Ta2Si (I4/mcm); HSE06 hybrid DFT; DOS within ~0.4 eV of E_F 0.424 states/eV per atom
zinc blende InSb, +2.4% [001] uniaxial strain; HSE06 hybrid DFT; calculated E_g (direct) 0.181 eV; vs lab value: unstrained InSb (zinc blende, F-43m): band gap = 0.24 eV
Sb₂GeO₅ (No. 36); HSE06 hybrid DFT; calculated band-gap energy 3.61 eV
Sr₂AsCl (No. 166), +3% (0001) biaxial strain; SevenNet-l3i5 (machine-learned potential); elastic strain energy 8.915 meV/atom; mean in-plane normal stress in the tension-positive convention 1.472 GPa
RhCu₂Ag₂ (No. 12); HSE06 hybrid DFT; calculated band-gap energy 0.00 eV
Mg₂Cd₃S₃Te₂ (No. 160); HSE06 hybrid DFT; E_f -0.90 eV per atom
LiCuInAlTe₄ (No. 82), +3% axial strain along [110] at fixed cross-section; HSEsol; calculated E_g (direct) 1.898 eV
LaCoAgSi₂ (No. 22); AM05; net spin moment 0.23 μB/atom
TiMoTe₄ (No. 59), at the lattice parameters of ZrMoTe₄; rVV10; calculated band-gap energy 0.00 eV
Zr₂SiGeO₈ (No. 119), +1% (110) biaxial strain; r2SCAN meta-GGA; calculated band-gap energy 5.14 eV
KIBr (No. 12); PET-OMAD-S (machine-learned potential); Hill-averaged shear modulus G_H 2.41 GPa; VRH Young's modulus 6.72 GPa; ω_max(Γ) of the simulation cell 183.7 cm⁻¹; mixing energy relative to KBr₂ and KI₂ in the C2/m structure -37.40 meV/atom; Poisson's ratio from the Hill-averaged bulk and shear moduli 0.396; polycrystalline longitudinal elastic wave velocity v_l 2.124 km s⁻¹
Mg₂C₃ (No. 12), +3.6% axial strain along [001] at fixed cross-section; HSE06 hybrid DFT; ⟨d_NN⟩ 1.706 Å; d_min(C–first shell) 1.325 Å; maximum first-shell bond length around carbon 1.325 Å